First-principles data

Calculations on SrTiF6 [R-3m] with DD-RSH-CAM yield a theoretical energy band gap of 10.63 eV.

With SevenNet-l3i5 (machine-learned potential), we obtain for monoclinic ordered Cd₀.₅Hg₀.₅Se₀.₂₅S₀.₅Te₀.₂₅ [Pm, monoclinic] (under uniaxial strain of +2% in the [010] direction) a cell volume per atom of 30.0 Å³ per atom.

With DFT (PBEsol), we obtain for tetragonal BeS₂Zn [P4̄m2, tetragonal] (remark: without LO-TO splitting) a top zone-centre optical mode of 568 cm-1.

With r2SCAN meta-GGA, we obtain for monoclinic tungsten diarsenide (WAs₂) [C2/m, monoclinic] (ε_biax = +1.2% in the (010) plane) a lattice constant a of 9.181 Å, a lattice parameter b of 3.321 Å, a lattice parameter c of 7.807 Å, a volumetric mass density of 10.69 g/cm3, an average distance from each atom to its closest neighbor of 2.558 Å and a distance from arsenic to the closest atom in its first coordination shell of 2.462 Å. Experiment gives WAs2 (C2/m) a = 9.079, b = 3.318, c = 7.692 Å (on the paper's own axes).

With PET-OMat-S (machine-learned potential), we obtain for tetragonal Ga₂LaLuZr [I4̄m2, tetragonal] (at 2 gigapascals) (remark: without LO-TO splitting) a top zone-centre optical mode of 217 cm-1.

With r2SCAN+D3(BJ), we obtain for CdI2-type silicon(IV) sulfide (under uniaxial strain of +1.5% in the [112̄0] direction) a cell volume per atom of 18.2 Å³ per atom. When unstrained SiS2 (I-42d) is measured, the volume is 21.34 Å³/atom (diffraction).

Calculations on Cd2Mg2HgZnS6 [Cm] with SevenNet-0 (machine-learned potential) yield a B0 of 53 GPa.

Calculations on monoclinic Cl₆LuSb [C2, monoclinic] with r2SCAN+D3(BJ) yield a minimum optical phonon frequency ω_min at the Γ point (imaginary modes negative) of 30.79 cm-1.

Calculations on MgScAlHfN4 [P2/m] with HSE06 hybrid DFT yield a theoretical energy band gap of 1.55 eV.

Calculations on orthorhombic ordered In₀.₅Al₀.₅BSbP [Pmm2, orthorhombic] with BLYP yield a theoretical energy band gap of 0.00 eV.

With r2SCAN meta-GGA, we obtain for rhombohedral IrSc₂Ti₃ [R3̄m, rhombohedral] a cell volume per atom of 18.8 Å³ per atom.

With GW (G0W0 from r2SCAN), we obtain for hexagonal ordered Ca₂NCl₀.₅I₀.₅ [P6̄m2, hexagonal] (under uniaxial strain of -1% in the [112̄0] direction) a theoretical minimum direct energy gap of 3.843 eV.

With HSE06 hybrid DFT, we obtain for rhombohedral CaO₆SeZn₂ [R3, rhombohedral] a theoretical minimum direct energy gap of 3.711 eV.

With r2SCAN+D3(BJ), we obtain for hexagonal ordered W₀.₂₅Mo₀.₇₅S₂ [P6̄m2, hexagonal] a lattice constant a of 3.168 Å, a lattice parameter c of 24.73 Å, a volumetric mass density of 5.625 g/cm3, an average distance from each atom to its closest neighbor of 2.401 Å, a distance from sulfur to the closest atom in its first coordination shell of 2.400 Å and a maximum first-shell bond length around sulfur of 2.404 Å.

With DFT (PBEsol), we obtain for tetragonal ordered Zn₀.₂₅Cd₀.₂₅Hg₀.₅S [I4̄, tetragonal] an electron effective mass m* of 0.05 m0.

Calculations on tetragonal AuNb₂Pt [P4/mmm, tetragonal] with r2SCAN meta-GGA (remark: doubtful) yield an electronic density of states near the Fermi level (within about 0.2 eV) of 0.615 states/eV per atom and a Fermi-surface average of vF of 4.809 10⁵ m/s.

With HSE06 hybrid DFT, we obtain for monoclinic As₃Ba₂BiFe₂Rh₂ [C2, monoclinic] a heat of formation of -0.38 eV atom⁻¹.

With DFT (PBEsol), we obtain for AuAlS2 [R-3m] a B0 of 86 GPa.

With PET-OMAD-S (machine-learned potential), we obtain for tetragonal BaLi₂O₄Ti [I4̄2m, tetragonal] (under uniaxial strain of +0.75% in the [001] direction) a total energy per atom referenced to zero strain of 0.153 meV/atom and a stress along the uniaxial loading direction (positive for tension) of 0.503 GPa.

With DFT (PBEsol), we obtain for trigonal Bi₂Mg₂Sr [P3̄m1, trigonal] (remark: without LO-TO splitting) a top zone-centre optical mode of 227 cm-1.

With MACE-MPA-0 (machine-learned potential), we obtain for stannite-type Cu₂HgS₄Sn (ε_biax = -0.75% in the (001) plane) (remark: without LO-TO splitting) a top zone-centre optical mode of 318 cm-1.

Calculations on rhombohedral ordered Zr₀.₅Ti₁.₅Mo₃Cr [R3m, rhombohedral] with HSE06 hybrid DFT yield a cell volume per atom of 16.1 Å³ per atom.

Calculations on triclinic Ca₂GeO₁₀PbZr₂ [P1, triclinic] with DFT-LDA (remark: doubtful: the cell and its end members may not have kept one structure) yield an enthalpy of mixing ΔH_mix from the P1̄ end members CaZrGeO₅ and CaZrPbO₅ of 19.05 meV/atom.

With r2SCAN meta-GGA, we obtain for tetragonal AlC₂Ti [P4/mmm, tetragonal] a heat of formation of -0.22 eV atom⁻¹.